## Ti$_{4}$Al$_{3}$ (space group P6/mmm, No. 191)
WC results
electronic density of states near the Fermi level (within about 0.2 eV): 0.593 states/eV per atom

## Fr$_{2}$NbSeCl$_{5}$ (space group I4mm, No. 107)
r²SCANh results
calculated smallest direct gap: 2.684 eV

## SnGeSi (space group C2/m, No. 12), -0.8% biaxial strain parallel to (100)
DFT-PBEsol results
volume: 25.0 A^3/atom

## ZrTiSe$_{2}$S$_{4}$ (space group Pm, No. 6)
rVV10 results
bulk modulus K: 42 GPa

## L21 TiRu$_{2}$Ge
DFT-r2SCAN results
a: 6.039 Å
theoretical density: 9.730 g/cm³
nearest-neighbor distance averaged over all atoms: 2.615 Å
measured: a = 6.034 Å (polycrystal, 300 K, powder X-ray diffraction)

## In$_{3}$GaAl$_{2}$As$_{6}$ (space group P$\bar{4}$m2, No. 115)
GW (G₀W₀@PBEsol) results
calculated smallest direct gap: 1.028 eV

## NaMnCl$_{3}$ (space group R$\bar{3}$, No. 148), +3% biaxial strain parallel to (11$\bar{2}$0)
DFT-HSE06 results
volume: 24.6 A^3/atom
measured: unstrained NaMnCl3 (R-3): volume 23.36 Å³/atom (diffraction)

## BaSrZnB2O6 (space group Cm)
DFT-PBEsol results
static ε$_{r}$: 14.6

## ordered PtS$_{0.5}$Se$_{1.5}$ (space group Cm, No. 8)
rVV10 results
calculated energy gap: 0.00 eV

## GaSc$_{3}$AlN$_{5}$ (space group P1, No. 1)
DFT-PBEsol results
one-third of the trace of the high-frequency dielectric tensor: 6.364
n$_{avg}$ (long-wavelength limit, mean over directions): 2.523

## beta-WO$_{3}$ (space group Pbcn, No. 60), at 3 GPa
M08-SO results
calculated smallest direct gap: 5.978 eV
measured: WO3 (P21/c) at ambient pressure: smallest direct gap 3.5 eV (direct optical gap, photoelectrochemical)

## Ag$_{4}$Sc (space group I4/m, No. 87)
DFT-HSE06 results
calculated energy gap: 0.00 eV

## MnP-type NiSi (space group Pnma, No. 62), under uniaxial strain of +1% in the [100] direction
DFT-r2SCAN results
calculated energy gap: 0.00 eV
measured: unstrained NiSi (Pnma): band gap 0 eV (a metal, no gap)

## Zn$_{2}$SbBr (space group I$\bar{4}$2d, No. 122)
DFT-PBEsol results
m$_{e}$*: 0.09 mₑ

## ScHgZnAl (space group F$\bar{4}$3m, No. 216)
TM results
formation energy per atom: -0.22 eV per atom

## Mo$_{3}$Cu (space group P2/m, No. 10)
r²SCAN+SOC results
remark: doubtful: it includes the strain energy of another functional's geometry
formation energy per atom: 0.23 eV per atom